silver vanadium telluride Ag3VTe4 (space group P-43m, #215) by TM → heat of formation -0.06 eV atom⁻¹
barium strontium hafnium selenide BaSrHf3Se8 (space group Cm, #8) by HSE → volumetric mass density 5.924 g cm⁻³, mean nearest-neighbour (NN) spacing 2.720 angstrom, length of lattice vector a 15.24 angstrom, cell length b 7.895 angstrom, c 6.819 angstrom, lattice angle β of the conventional cell 108.0 degrees
barium indium nitride BaInN (space group P4/nmm, #129) by HSE → volume per atom 23.9 Å³ per atom
intermetallic ScRhIr2 (space group P4/mmm, #123) by r2SCAN+rVV10 → mean density of states in a window of roughly ±0.2 eV centred on E_F 0.902 states/eV per atom, mean carrier speed at the Fermi energy 4.336 10⁵ m/s
CaF2 (space group Fm-3m) by r²SCAN → length of lattice vector a 5.451 angstrom, volumetric mass density 3.202 g cm⁻³, mean nearest-neighbour (NN) spacing 2.360 angstrom, mean Ca–neighbor distance (8 nearest neighbors) 2.360 angstrom [experimental value: a = 5.463 Å (cubic, 300 K), density = 3.18 g/cm³ (CaF2 type)]
CN2ORu4 (space group P2/m, #10) by HSE12s → calculated energy gap 0.00 eV
HfCuAl (space group P-6m2) by GGA-PBEsol → volume per atom 16.0 Å³ per atom
monoclinic Y2O3 (space group C2/m), +1.12% shear strain between [100] and [010] by r²SCAN → frequency of the lowest Γ-point optical mode (negative values denote imaginary frequencies) 92.00 cm^-1, average ε_∞ 4.035, directionally averaged long-wavelength refractive index 2.009 [experimental value: unstrained Y2O3 (B, C2/m): refractive index = 1.97 (at 589 nm); unstrained Y2O3 (Ia-3): electronic permittivity = 3.7 (from n squared)]
bct Si (space group I4/mmm, #139), pressure: 6 GPa by r2SCAN+rVV10 (remark: doubtful: the gap is so narrow that the bands may be crossed or inverted) → calculated minimum direct band gap 0.346 eV [experimental value: Si (Fd-3m) at ambient pressure: smallest direct gap = 3.5 eV (298 K, at zone centre)]
zirconium titanium tungsten silicide ZrTiW2Si2 (space group P4mm, #99) by GGA-PBEsol → volume per atom 16.2 Å³ per atom
intermetallic MgYScNi2 (space group I-4m2, #119) by r²SCAN → mean density of states in a window of roughly ±0.2 eV centred on E_F 0.781 states/eV per atom
half-Heusler GeIrTa by PET-OMat-S (machine-learned potential) → frequency of the lowest Γ-point optical mode (negative values denote imaginary frequencies) 177.8 cm^-1
GeNTi2 (space group P6_3/mmc, #194) by WC → mean density of states in a window of roughly ±0.2 eV centred on E_F 0.538 states/eV per atom
EuGe2-type BaSi2, ε_[11-20] = -0.8%, uniaxial by DFT-LDA → volume per atom 24.0 Å³ per atom [experimental value: unstrained BaSi2 (P-3m1): volume = 25.20 Å³/atom (diffraction)]
intermetallic CoPdAgIn (space group Pmmm, #47), under +3% shear between [001] and [010] by v2-sregTM → mean density of states in a window of roughly ±0.2 eV centred on E_F 0.410 states/eV per atom, mean carrier speed at the Fermi energy 4.893 10⁵ m/s, spin polarization near the Fermi level -12.64 %, largest single-site spin moment (m_max) 1.723 μB
S12TeY6 (space group R-3, #148) by GGA-PBEsol → bulk modulus K 67 GPa